Computed values

compound  space group  case  functional  remark  maximum zone-center phonon frequency (no LO-TO splitting) [cm⁻¹]  observed
O10 Pb4 Zr3  I4/mmm, #139  constrained to the Ba4Zr3O10 lattice  hybrid DFT (HSE06)  without LO-TO splitting  658  -
Ir1 Mo1 Ta2  Fm-3m, #225  constrained to the Ta2NbIr lattice  PET-MAD-S 1.6 (machine-learned potential)  without LO-TO splitting  199  -
Hf2Co3Al  R-3m  -  DFT (PBEsol)  without LO-TO splitting  452  -
Cr2AlB  P63/mmc  +1.6% uniaxial strain along [11-20]  SevenNet-0 (machine-learned potential)  without LO-TO splitting  874  -
Cd5 Se8 Sn3  R-3m, #166  -1.5% (0001) biaxial strain  PET-OMat-S (machine-learned potential)  without LO-TO splitting  142  -
MoSi2-type Au2Al  I4/mmm, #139  +3% biaxial (110) strain at constant perpendicular cell length  hybrid DFT (HSE06)  without LO-TO splitting  185  -
Ga2In4N3As3  Pmm2  -  DFT (PBEsol)  without LO-TO splitting  477  -
Cd2 Cu1 Ga1 S4  I-4, #82  -  DFT (r2SCAN)  without LO-TO splitting  344  -
Zr3Ti6CN2  C2/m  -  DFT (PBEsol)  without LO-TO splitting  676  -
Mg2 O1 S1  Pmmn, #59  P = 6 GPa  DFT (r2SCAN)  without LO-TO splitting  666  -
La1 O8 V2 Y1  I-4m2, #119  P = 6 GPa  DFT (r2SCAN)  without LO-TO splitting  941  -
ordered In0.25Ga0.5Al0.25Sb0.5As0.5  Cm, #8  [001] axis strained uniaxially by -2%  SevenNet-0 (machine-learned potential)  without LO-TO splitting  302  -
Ga1 Si1 Ti1  Cmcm, #63  P = 12 GPa  DFT (r2SCAN)  without LO-TO splitting  446  -
vacancy-ordered double perovskite rubidium hexachlorostannate(IV)  Fm-3m, #225  [001] axis strained uniaxially by -2%  DFT (PBEsol)  without LO-TO splitting  305  Rb2SnCl6 (Fm-3m): highest zone-centre phonon 318 cm⁻¹ (at room temperature, by Raman spectroscopy, on small crystals)
K2 Pb2 Se3  C2/m, #12  -  DFT (PBEsol)  without LO-TO splitting  158  -
Co1 Hf2 V3  R-3m, #166  -  optPBE-vdW  without LO-TO splitting  319  -
Mo2RhPt  Pmmm  -  DFT (r2SCAN)  without LO-TO splitting  224  -
Ga2 Ge1 Mg1 N4  Pmm2, #25  -  PET-MAD-S 1.6 (machine-learned potential)  without LO-TO splitting  774  -
TiTe2  P63mc  -  r2SCAN+D3(BJ)  without LO-TO splitting  282  -
Mg1 N1 Sc1 Zr2  P4/mmm, #123  +1.6% (001) biaxial strain  DFT (r2SCAN)  without LO-TO splitting  529  -
ZrTe2  R-3m  -0.5% biaxial strain in the (0001) plane  r2SCAN+D3(BJ)  without LO-TO splitting  217  -
SbSeCl  R3m  -  r2SCAN+D3(BJ)  without LO-TO splitting  227  -
Cu1 Nb5  Cmmm, #65  -  MACE-MPA-0 (machine-learned potential)  without LO-TO splitting  219  -
1T-titanium disulphide  -  [1-100]–[11-20] shear strain: +2.4%  HSE06+D3(BJ)  without LO-TO splitting  415  -
L12 FeCu3  -  -  SevenNet-0 (machine-learned potential)  not the ground state; without LO-TO splitting  209  -
Cl6 Mo1  P-31m, #162  P = 0.5 GPa  DFT (LDA)  without LO-TO splitting  402  -
Nb2 S1  P4/nmm, #129  +3% strain along the [110] axis, no transverse cell relaxation  rVV10  without LO-TO splitting  299  -
Ag3 Bi6 Ni2 Pt1  R-3, #148  -1% (0001) biaxial strain  PET-OMAD-S (machine-learned potential)  without LO-TO splitting  162  -
Ga1 Mg1 Sn1 Y1  Pmmm, #47  -  MACE-MPA-0 (machine-learned potential)  without LO-TO splitting  235  -
Ga1 Hf1 Ir1 Mg1  F-43m, #216  -  PET-OMAD-S (machine-learned potential)  without LO-TO splitting  296  -
CsTlO2  R-3m  -2.25% biaxial strain in the (0001) plane  r2SCAN+D3(BJ)-ATM  without LO-TO splitting  435  -
F4 In1 K1 Rb2  Pm, #6  -  DFT (r2SCAN)  without LO-TO splitting  331  -